DFT results

Li5PbZn4 (I4_1/a) was studied in r²SCAN, where its net spin moment equals 0.00 μ_B/atom.
Within r²SCAN, lithium hexafluorobismuthate (P4_2/m) is found to have a mean atomic volume of 16.3 Å³ per atom. In the lab, LiBiF6 (R-3) shows a volume of 13.55 Å³/atom (diffraction).
Within r²SCAN, NaO9OsSr2Tc2 (P-3) is found to have a computed minimum direct energy gap of 1.04 eV.
Within r2SCAN+U+rVV10, lithium manganese(III) oxide (P2_1) is found to have a mean atomic volume of 9.3 Å³ per atom. Measurements on LiMnO2 (Pmmn) find a volume of 9.17 Å³/atom (diffraction).
BaLa2Ni2O7 (I4/mmm) was studied in GGA-PBEsol, where its net spin moment equals 0.00 μ_B/atom.
U2TaWN6 (C2/m) was studied in r²SCAN, where its computed energy gap equals 0.00 eV.
Cs2LaLuO4 (P-3m1) was studied in r2SCAN+rVV10, where its formation energy from the elements equals -2.87 eV per atom.
Within r²SCAN, CrCuLiO4 (I-4) is found to have a net spin moment of 0.00 μ_B/atom.
Ac2O2Te (P-3m1) was studied in r²SCAN, where its formation energy from the elements equals -3.17 eV per atom.
Within HSE06, MgWO4 (Cmcm) is found to have a computed minimum direct energy gap of 6.37 eV. In experiments on MgWO4 (wolframite, monoclinic, P2/c), the band gap is 4.06 eV.
Within r²SCAN, AsNiPt (P-62m) is found to have a net spin moment of 0.00 μ_B/atom.
Within r²SCAN, NaTlTa2O6 (R-3) is found to have a shear modulus of 25.7 GPa and a Young's modulus of 64 GPa.